DFT results

Within PBE+D3(BJ), ZrCl3 [P63/mcm] is found to have a lattice constant a of 6.332 Å, a unit cell dimension c of 6.008 Å, a density ρ of 3.146 g/cm³ and a mean nearest-neighbour (NN) spacing of 2.544 Å. As measured, it has a = 6.36 Å (β-TiCl3 type, X-ray diffraction). As measured, ZrCl3 (phase not stated) has a density of 3 g/cm³ (291 K). L21 SnCuRh₂ was studied in PBEsol, where its lattice constant a equals 6.143 Å, its density ρ equals 11.12 g/cm³ and its mean nearest-neighbour (NN) spacing equals 2.660 Å. Experiment gives it a = 6.146 Å (L21 Heusler, powder, 298 K). chalcopyrite InCuSe₂ (-1.5% biaxial strain in the (001) plane) was studied in PBEsol, where its lattice constant a equals 5.676 Å, its unit cell dimension c equals 11.83 Å, its density ρ equals 5.862 g/cm³, its mean nearest-neighbour (NN) spacing equals 2.441 Å, its min. Se–1NN distance equals 2.385 Å and its longest Se bond length in the first coordination shell equals 2.611 Å. When unstrained InCuSe2 (chalcopyrite, I-42d) is measured, a = 5.782 Å and the density is 5.77 g/cm³. PbCdSe2 [P3m1] was studied in rev-vdW-DF2, where its lattice constant a equals 4.179 Å, its unit cell dimension c equals 15.07 Å, its density ρ equals 6.960 g/cm³ and its mean nearest-neighbour (NN) spacing equals 2.776 Å. Ta₂O₅ [I4/mmm] (at 10 GPa) was studied in PBEsol, where its lattice constant a equals 5.195 Å, its unit cell dimension c equals 9.080 Å, its density ρ equals 5.988 g/cm³, its mean nearest-neighbour (NN) spacing equals 1.864 Å, its min. O–1NN distance equals 1.831 Å and its longest O bond length in the first coordination shell equals 1.889 Å. Experiment gives Ta2O5 (β (orthorhombic)) at ambient pressure a density of 8.18 g/cm³ (296 K). MnNiAs [P-62m] (at 6 GPa) was studied in PBEsol, where its lattice constant a equals 5.979 Å, its unit cell dimension c equals 3.491 Å, its density ρ equals 8.689 g/cm³, its mean nearest-neighbour (NN) spacing equals 2.319 Å and its mean bond length between the Ni site and its 4 nearest neighbours equals 2.291 Å. Ta4MoS8 [P-3m1] (+1.5% uniaxial strain along [0001]) was studied in PBE+D3(BJ), where its lattice constant a equals 3.278 Å, its unit cell dimension c equals 24.37 Å, its density ρ equals 7.884 g/cm³, its mean nearest-neighbour (NN) spacing equals 2.464 Å, its min. Ta–1NN distance equals 2.459 Å and its longest Ta bond length in the first coordination shell equals 2.476 Å. hexagonal NbB₂ was studied in PBE, where its lattice constant a equals 3.106 Å, its unit cell dimension c equals 3.327 Å, its density ρ equals 6.842 g/cm³ and its mean nearest-neighbour (NN) spacing equals 2.011 Å. When it is measured, a = 3.086, c = 3.306 Å (AlB2 type, X-ray diffraction) and the density is 6.92 g/cm³ (hexagonal). Bi₂SnP₂I₂ [R3m] (at 1.5 GPa) was studied in PBE+D3(BJ), where its lattice constant a equals 3.901 Å, its unit cell dimension c equals 43.87 Å, its density ρ equals 7.345 g/cm³, its mean nearest-neighbour (NN) spacing equals 2.912 Å, its min. Bi–1NN distance equals 2.687 Å and its longest Bi bond length in the first coordination shell equals 3.340 Å. Bi₅SbSe₂Te₇ [P3m1] was studied in r²SCAN+D3(BJ), where its lattice constant a equals 4.318 Å, its unit cell dimension c equals 30.84 Å, its density ρ equals 7.396 g/cm³ and its mean nearest-neighbour (NN) spacing equals 3.043 Å. Within PBEsol, PbCd3S2Se2 [Cm] (-2% biaxial strain in the (100) plane) is found to have a lattice constant a of 15.41 Å, a b-axis lattice constant of 4.167 Å, a unit cell dimension c of 7.311 Å, a density ρ of 5.748 g/cm³, a mean nearest-neighbour (NN) spacing of 2.594 Å and a min. Se–1NN distance of 2.597 Å. Within PBEsol, La2ScTiO6 [Fm-3m] is found to have a lattice constant a of 7.934 Å, a density ρ of 6.206 g/cm³ and a mean nearest-neighbour (NN) spacing of 2.122 Å. ZnSr₂N₂ [I4/mmm] was studied in PBEsol, where its lattice constant a equals 3.826 Å, its unit cell dimension c equals 12.71 Å, its density ρ equals 4.793 g/cm³ and its mean nearest-neighbour (NN) spacing equals 2.102 Å. Experimentally, ZnSr2N2 (I4/mmm) has a = 3.857, c = 12.935 Å (diffraction). Within PBE+U, VBa₄O₆ [R3̄c] is found to have a lattice constant a of 10.31 Å and a unit cell dimension c of 12.64 Å. GaCoNa₂O₄ [P3̄m1] (at 5 GPa) was studied in PBE, where its lattice constant a equals 2.944 Å, its unit cell dimension c equals 10.51 Å, its density ρ equals 5.021 g/cm³, its mean nearest-neighbour (NN) spacing equals 2.071 Å, its min. Co–1NN distance equals 1.952 Å and its longest Co bond length in the first coordination shell equals 1.952 Å. orthorhombic GeSe was studied in rev-vdW-DF2, where its lattice constant a equals 11.07 Å, its b-axis lattice constant equals 3.898 Å, its unit cell dimension c equals 4.371 Å, its density ρ equals 5.339 g/cm³, its mean nearest-neighbour (NN) spacing equals 2.584 Å and its min. Ge–1NN distance equals 2.584 Å. Experiment gives it a = 10.833, b = 3.836, c = 4.395 Å (orthorhombic alpha-GeSe, single crystal, 250.7 K, Pnma setting, single-crystal XRD, on the paper's own axes) and a density of 5.52 g/cm³ (orthorhombic). Within PBEsol, Ni₃Pt₂Co₃ [Pm] (+3% uniaxial strain along [010]) is found to have a lattice constant a of 4.454 Å, a b-axis lattice constant of 2.658 Å, a unit cell dimension c of 8.274 Å, a density ρ of 12.83 g/cm³, a mean nearest-neighbour (NN) spacing of 2.464 Å and a min. Co–1NN distance of 2.414 Å. Al₃GaIn₂N₆ [Cm] (-1.5% biaxial strain in the (001) plane) was studied in PBE, where its lattice constant a equals 11.93 Å, its b-axis lattice constant equals 3.224 Å, its unit cell dimension c equals 7.879 Å, its density ρ equals 5.251 g/cm³, its mean nearest-neighbour (NN) spacing equals 1.945 Å and its min. In–1NN distance equals 2.097 Å. Within PBEsol, BiInAu₁₀ [C2] (-0.5% biaxial strain in the (100) plane) is found to have a lattice constant a of 10.16 Å, a b-axis lattice constant of 5.007 Å, a unit cell dimension c of 9.060 Å, a density ρ of 17.34 g/cm³, a mean nearest-neighbour (NN) spacing of 2.870 Å and a min. In–1NN distance of 2.880 Å. Within PBE, Pb2ZrTiO6 [Imm2] is found to have a lattice constant a of 5.801 Å, a b-axis lattice constant of 8.091 Å, a unit cell dimension c of 5.911 Å, a density ρ of 7.775 g/cm³ and a mean nearest-neighbour (NN) spacing of 2.037 Å. SnZrBa₆O₂ [P4/mmm] (+2% uniaxial strain along [001]) was studied in LDA, where its lattice constant a equals 5.314 Å, its unit cell dimension c equals 11.02 Å, its density ρ equals 5.688 g/cm³, its mean nearest-neighbour (NN) spacing equals 2.897 Å, its min. Ba–1NN distance equals 2.658 Å and its longest Ba bond length in the first coordination shell equals 2.840 Å. cubic FeBaO₃ [Pm3̄m] (spins ferromagnetic) was studied in PBE, where its lattice constant a equals 3.967 Å, its density ρ equals 6.416 g/cm³ and its mean nearest-neighbour (NN) spacing equals 2.148 Å. In the lab, FeBaO3 (cubic perovskite, Pm-3m) shows a = 3.97 Å (powder). In the lab, FeBaO3 (perovskite type) shows a density of 6.303 g/cm³ (X-ray cell volume). ordered In₀.₂Ga₀.₆Al₀.₂P [R3m] was studied in r²SCAN, where its lattice constant a equals 3.917 Å, its unit cell dimension c equals 48.15 Å, its density ρ equals 3.938 g/cm³ and its mean nearest-neighbour (NN) spacing equals 2.375 Å. NiPd₄Pt₃Si₈ [Pm] (at 12 GPa) was studied in LDA, where its lattice constant a equals 5.396 Å, its b-axis lattice constant equals 3.414 Å, its unit cell dimension c equals 11.65 Å, its density ρ equals 10.02 g/cm³, its mean nearest-neighbour (NN) spacing equals 2.359 Å and its min. Ni–1NN distance equals 2.299 Å.